crystal & space group & system & theory & remark & result & observed \\
\hline
TiNiSi4 & Amm2 & at 7.5 GPa & MACE-MPA-0 (machine-learned potential) & - & volume per atom 12.4 A^3/atom & - \\
α-BeO & - & (10-10) plane strained biaxially by +2.4%, remaining dimensions unchanged & revPBE+D3(BJ) & - & computed E$_{g}$^dir 7.081 eV & unstrained BeO (wurtzite, P63mc): band gap = 10.6 eV \\
cubic KSnI$_{3}$ & - & external pressure of 2 GPa & LDA & doubtful: the k-mesh, or the interpolation on it, may be too coarse & lowest ω$_{opt}$(Γ) (< 0 if imaginary) -48.71 1/cm & - \\
chalcopyrite-type ZnGeP$_{2}$ & - & - & GGA-PBEsol & - & computed band gap 1.08 eV & band gap = 2.0 eV (single crystal, absorption edge and electroreflectance) \\
Zr$_{5}$NbC$_{3}$N$_{3}$ & P3m1 & - & MACE-MPA-0 (machine-learned potential) & - & bulk modulus 259 GPa & - \\
CdZnSe$_{2}$ & R3m & biaxial ε$_{∥}$ = +1%, (0001) plane & GGA-PBEsol & without LO-TO splitting & highest phonon wavenumber at q = 0 (without LO–TO splitting) 209 1/cm & - \\
Al$_{2}$PAs & P-4m2 & - & PET-OMat-S (machine-learned potential) & - & shear modulus (VRH average) 42.58 GPa; E$_{VRH}$ 107.1 GPa; elastic constant C$_{11}$ 139.3 GPa; elastic constant C$_{12}$ 28.21 GPa; elastic constant C$_{13}$ 54.17 GPa; elastic constant C$_{33}$ 112.7 GPa & - \\
MnCoAl$_{2}$ & P4/mmm & - & r²SCAN & doubtful & magnetic moment 0.44 μ_B/atom & - \\